Calculated properties

PET-OMat-S (machine-learned potential) gives ZrTiO4 [P21] (+1.5% uniaxial strain along [010]) a volume of 11.0 Å³/atom. r2SCAN gives CMoTi [R3m, no. 160] a computed band gap of 0.00 eV. PBE gives ClCs2I5Sn [I4mm, no. 107] (under an applied pressure of 1 GPa) a volume of 42.4 Å³/atom. PBE gives O6Pb2TiZr [P4mm, no. 99] (+1.5% uniaxial deformation along [100]) an energy relative to the unstrained cell of 1.069 meV/atom and a uniaxial stress, positive in tension of 1.527 GPa. r2SCAN gives a nanosheet of FeMnP2S6 (remark: doubtful) a work function of 5.37 eV. r²SCAN+rVV10 gives InGa3Al2As6 [P3m1] (+1% biaxial strain in the (11-20) plane) a hole mass (harmonic mean over directions) of 0.199 m_e. PBE gives HfVO4 [P21/c] (+1.6% uniaxial strain along [010]) a magnetic moment of 0.17 μB/atom. MACE-MPA-0 (machine-learned potential) predicts that CuInO4Sc2 [P-6m2, no. 187] has a lowest optical phonon at the zone centre (negative if imaginary) of 36.19 cm⁻¹. LDA gives BeZn3S4 [P3m1] an electron effective mass of 0.20 m_e. GW (G₀W₀@PBEsol) gives GaN4Sc2Y [P4mm, no. 99] (in the YSc2InN4 lattice) a computed smallest direct gap of 0.708 eV. PBE+D3(BJ) predicts that AlAsInSb [P3m1, no. 156] (remark: without LO-TO splitting) has a highest zone-center phonon of 343 cm-1. rVV10 predicts that CoFeNiPt [Pmmm, no. 47] (+1.5% (001) biaxial strain, out-of-plane dimension fixed) has a density of states within about 0.2 eV of the Fermi level of 0.694 states/eV per atom, a mean Fermi velocity of 3.451 10⁵ m/s, a spin polarisation near the Fermi level of -52.60 % and a largest spin moment on one atom of 2.904 μB. PBE predicts that N3Sc2Y [P-3m1, no. 164] has an energy relative to the C2/m order with 50% unlike pairs of -10.41 meV/atom. PET-OMat-S (machine-learned potential) gives ordered Zr0.25Ti0.75Si [Pm, no. 6] a shear modulus (Hill average) of 89.29 GPa, a Young's modulus (Hill average) of 221.5 GPa, a Poisson's ratio (Hill average) of 0.240, a longitudinal speed of sound in a polycrystal of 7.544 km/s, a transverse speed of sound in a polycrystal of 4.411 km/s and an elastic Debye temperature of 581.6 K. PBEsol gives Co6FePt [Cmcm, no. 63] a formation energy of 0.00 eV/atom. LDA predicts that BiFO [R-3m, no. 166] (-3.6% (0001) biaxial strain, out-of-plane dimension fixed) has a computed smallest direct gap of 3.083 eV. Experimentally, unstrained BiFO (P4/nmm) has a band gap of 3.6 eV (direct). PBE gives SeTl [P63/mmc, no. 194] (wurtzite starting geometry) a computed band gap of 0.00 eV. Experimentally, SeTl (I4/mcm) has a band gap of 0.74 eV (298 K). PBEsol predicts that Pb3SnC2 [P-3m1] has a volume of 24.1 Å³/atom. GFN1-xTB (tight binding) predicts that Pt2S8SnTi [C2/m, no. 12] (biaxial ε_∥ = +2.4%, (001) plane) (remark: doubtful: it relaxed to a cell whose proportions differ from the given one's by over 8%) has a volume of 19.7 Å³/atom. PBEsol predicts that Ba2CoNiTe4 [P4mm] has a magnetic moment of 0.00 μB/atom. PBEsol predicts that Hf3SnO8 [P-4m2] has a lowest optical phonon at the zone centre (negative if imaginary) of -51.12 cm⁻¹, a mean electronic relative permittivity of 5.168, a long-wavelength refractive index (mean over directions) of 2.273 and a birefringence (extraordinary less ordinary index) of -0.089. PBEsol predicts that ordered Mg0.5Cd0.5Te [P4/mmm, no. 123] (-1.5% uniaxial deformation along [001]) has a volume of 26.6 Å³/atom. PBE0@PBE predicts that ordered WS0.25Se1.75 [Cm, no. 8] has a computed smallest direct gap of 2.304 eV. CHGNet 0.3.0 (machine-learned potential) gives cubic Br6K2Re (biaxial ε_∥ = +2.4%, (001) plane) (remark: not the ground state) a volume of 33.5 Å³/atom. As measured, unstrained Br6K2Re (Fm-3m) has a volume of 31.65 Å³/atom (diffraction). rev-vdW-DF2 gives Cl3Zr [P63/mcm, no. 193] (remark: doubtful: the average over energy may be far from the value at the Fermi level itself, and can even change the other way) a density of states within about 0.2 eV of the Fermi level of 0.388 states/eV per atom. PBE predicts that α-CTa2 (biaxial ε_∥ = +2.4%, (0001) plane) (remark: doubtful: it includes the strain energy of another functional's geometry) has an energy relative to the unstrained cell of 8.308 meV/atom. LDA predicts that N3Ti2Zr [Immm, no. 71] (biaxial ε_∥ = +0.5%, (001) plane) has a density of states within about 0.2 eV of the Fermi level of 0.426 states/eV per atom. MACE-MPA-0 (machine-learned potential) predicts that Ge2Ni5Ru3Si2 [P3m1, no. 156] (biaxial ε_∥ = +1.6%, (0001) plane) has a volume of 12.4 Å³/atom. PBEsol predicts that CrW4 [R-3m, no. 166] (biaxial ε_∥ = -3%, (11-20) plane) has a computed band gap of 0.00 eV. PET-OMAD-S+D3(BJ) (machine-learned potential) gives ordered AlSe0.5S0.5 [P-3m1, no. 164] (in the Ga2SeS lattice) (remark: without LO-TO splitting) a highest zone-center phonon of 478 cm-1. PBE gives S2W [P63/mmc, no. 194] a computed smallest direct gap of 1.889 eV. Measurements on it find a smallest direct gap of 2.0 eV (300 K, A exciton transition energy, exciton binding not added). r²SCAN+D3(BJ) gives zinc blende AsGa [F-43m, no. 216] (biaxial ε_∥ = +1.5%, (110) plane) a lowest optical phonon at the zone centre (negative if imaginary) of 263.6 cm⁻¹.